* ScTi3N4 [I4/mmm]: r²SCAN, from the Fermi surface mean plasma frequency 6.09 eV; vs expt.: Ti0.75Sc0.25N (alloy, Fm-3m): plasma energy = 6.7 eV (film, spectroscopic ellipsometry)
* ordered Ge0.25Si0.75O2 [P3_221, #154]: r²SCAN, of the electrons alone, at long wavelengths birefringence 0.012, refractive index 1.582
* ordered Sn0.5Ge0.5O2 [I4_1md, #109]: the Bethe-Salpeter equation for an X-ray absorption spectrum (on r²SCAN's bands) (remark: at one of O's 2 sites) cross-section at the first peak of the O K edge by the Bethe-Salpeter equation 1.88 Mb
* K2MgGeTe4 [I-42m]: DD-r²SCANH with spin-orbit coupling excess of the least direct gap over the band gap by DD-r2SCANH 0.22 eV
* LiAlSi [F-43m, #216]: LDA reflectance at 58.4 nm by TDDFT 2.4 %, reflectance at 30.4 nm by TDDFT 0.08 %, depth of absorption at 58.4 nm by TDDFT 139.2 nm, depth of absorption at 30.4 nm by TDDFT 396.3 nm
* NaAgGa2O4 [P2_1, #4]: r2SCAN volume 13.4 Å³/atom
* PbSb2O6-type CaSb2O6 [P-31m], (0001) surface: r2SCAN surface energy 0.92 J/m2
* zinc blende Ge0.5Si0.5, temperature: 300, mass of: Si, mass: 72.6: Boltzmann equation in r²SCAN+rVV10, with Si's mass set to 72.6 share of the lattice thermal conductivity that is tunnelling between modes at 300 K by the Boltzmann equation in r2SCAN, with one element's mass changed 1.00 %, share of the heat-carrying phonons' scattering that is by four-phonon collisions at 300 K by the Boltzmann equation in r2SCAN, with one element's mass changed 8.0 %, free path beyond which half of the heat is carried at 300 K by the Boltzmann equation in r2SCAN, with one element's mass changed 317.9 nm, lattice thermal conductivity along a at 300 K by the Boltzmann equation in r2SCAN, with one element's mass changed 79.36 W/(m K), lattice thermal conductivity along b at 300 K by the Boltzmann equation in r2SCAN, with one element's mass changed 79.36 W/(m K), lattice thermal conductivity along c at 300 K by the Boltzmann equation in r2SCAN, with one element's mass changed 79.36 W/(m K)
* SrPdIn2 [Cmcm, #63]: r2SCAN spin polarisation of the current, negative for the minority spin 0.00 %, lowest plasma frequency of any direction 3.84 eV, highest plasma frequency of any direction 4.74 eV, resistivity times mean free path 18.6 10⁻¹⁶ Ω m², resistivity times mean free path, along the best axis 15.8 10⁻¹⁶ Ω m², resistivity times mean free path, along the worst axis 21.8 10⁻¹⁶ Ω m²
* CdGa4Sb4Se [R3m, #160]: r2SCAN density 5.51 g/cm³, energy above competing phases 7 meV/atom, cohesive energy 2.85 eV/atom
* Zr8Sn4CN3 [P-3m1, #164]: phonons alone in r²SCAN, at 300 K mean free path of electrons at 300 K in r2SCAN 7.0 nm
* Sc12Ni6Bi [Im-3, #204]: r2SCAN width of the hyperbolic range of photon energy 0.00 eV, chroma C* 4, lightness L* 78, redness a* -2, yellowness b* 4, least plasma energy over polarisations 1.73 eV
* Ca2IrB [R3m, #160]: Eliashberg theory (on r²SCAN's linear response, with PBEsol's spin-orbit correction) Sommerfeld coefficient γ in r2SCAN, with any correction for spin-orbit coupling 7.50 mJ/(mol K²), superconducting temperature by anisotropic Eliashberg theory in r2SCAN, with any correction for spin-orbit coupling 1.6 K, electron-phonon coupling λ 0.36, superconducting temperature by isotropic Eliashberg theory 0.0 K, product of λ and the phonons' mean square energy in r2SCAN, with any correction for spin-orbit coupling 308 meV², logarithmic mean energy of the phonons that couple in r2SCAN, with any correction for spin-orbit coupling 15.8 meV
* Ca2AgGa7 [P-4m2, #115], (111)-oriented surface: r2SCAN work function 3.95 eV
* MoAlSi [P3_212, #153]: r2SCAN density 5.90 g/cm³, energy above competing phases 17 meV/atom, cohesive energy 5.03 eV/atom, states at Fermi level 0.54 per eV per atom
* ScHf2N3 [C2/m, #12], (10-1)-oriented surface: r2SCAN surface energy 1.65 J/m2